* LaSc₂In₃ [P4/mmm]: PBEsol+SOC electronic DOS in a window of about ±0.2 eV centered on the Fermi energy 0.667 states/eV per atom
* Cd₆SeS₃Te₂ [C2], +3.6% shear strain between [100] and [010]: DFT-HSE06 calculated band gap 1.37 eV
* ZrIrPtNi [Pmmm]: r2SCAN+SOC (remark: doubtful: the cells may be in different spin or electronic states, so their differences needn't come from the stated change) electronic DOS in a window of about ±0.2 eV centered on the Fermi energy 0.476 states/eV per atom
* ZrAuGa [F-43m]: DFT-r2SCAN (remark: doubtful) orientationally averaged effective hole mass (harmonic average) 0.557 m_e
* HfSH₂ [Pmn2₁]: DFT-HSE06 calculated smallest valence-to-conduction band gap at the same k-point 0.672 eV
* ZrScRh₁₀ [C2/m]: PET-OMAD-S (machine-learned potential) (remark: without LO-TO splitting) ω_max(Γ) 256 cm⁻¹
* K₃SbSe₃ [R3m], on the lattice of K3SbTe3: DFT-HSE06 calculated band gap 2.87 eV
* BaMgO₂ [P3₁21]: PET-OMat-S (machine-learned potential) total energy with respect to the P4/nmm structure 7.99 meV/atom
* Li₅VO₅ [C2/m]: r2SCAN+D3(BJ)-ATM formation energy from the elements -2.33 eV per atom
* ZrSnS2Se2 [Cm]: rVV10 volume per atom 25.4 Å³ per atom
* Hf₃MoZr₂C₂N₄ [Amm2]: DFT-PBEsol formation energy from the elements -1.35 eV per atom
* WSn₂SSe₅ [P3m1]: r2SCAN+rVV10 formation energy from the elements -0.36 eV per atom
* LiTaN₂ [I-42d]: PET-MAD-S 1.6+D3(BJ) (machine-learned potential) formation energy from the elements -1.22 eV per atom
* TiCo₃Al₂ [P4/mmm]: WC electronic DOS in a window of about ±0.2 eV centered on the Fermi energy 0.597 states/eV per atom, spin polarization ratio near the Fermi energy 18.82 %, largest atomic spin magnetic moment 0.377 μ_B
* Lu₂C₃N₆ [R32], +0.75% biaxial strain in the (10-10) plane: DFT-r2SCAN (remark: without LO-TO splitting) ω_max(Γ) 2084 cm⁻¹; vs experimental value: unstrained Lu2C3N6 (R-3c): highest zone-centre phonon 2080 cm⁻¹ (infrared)
* PdSeO₄ [C2/c], +2.4% uniaxial strain along [100]: SevenNet-l3i5 (machine-learned potential) volume per atom 16.9 Å³ per atom